Calculated properties

According to PBE0, ScGa3N4 (Pm-3m) has a calculated smallest direct gap of 2.040 eV.
According to PBE, Si2Sn (Cm) (remark: doubtful: the gap is so narrow that the bands may be crossed or inverted) has a calculated smallest direct gap of 0.029 eV.
At the HSEsol level, rutile O2Ti (P42/mnm) (+1.5% equibiaxial strain in (001)) shows a calculated smallest direct gap of 3.363 eV. Experimentally, unstrained O2Ti (rutile, P42/mnm) has a smallest direct gap of 3.2 eV.
According to HSE06@PBE, cubic AlLaO3 (+1.5% equibiaxial strain in (001)) has a calculated smallest direct gap of 5.119 eV. In experiments on unstrained AlLaO3 (rhombohedral perovskite, R-3c), the band gap is 5.5 eV (single crystal, 300 K, VUV optical absorption).
According to r2SCAN, GeSi3 (R3m) (+1% equibiaxial strain in (0001)) has a calculated smallest direct gap of 1.209 eV.
At the PBE level, GeO4Si (I-4) shows a calculated smallest direct gap of 4.889 eV.
At the PBE level, cubic CsCdCl3 (Pm-3m) (-1.5% biaxial strain in the (001) plane) shows a calculated smallest direct gap of 2.194 eV. When unstrained CsCdCl3 (P63/mmc) is measured, the optical gap is 4.75 eV (optical absorption).
According to B3LYP, InS (C2/m) has a calculated smallest direct gap of 2.466 eV. In experiments on InS (orthorhombic, Pnnm), the smallest direct gap is 2.58 eV (single crystal, 10 K, optical absorption).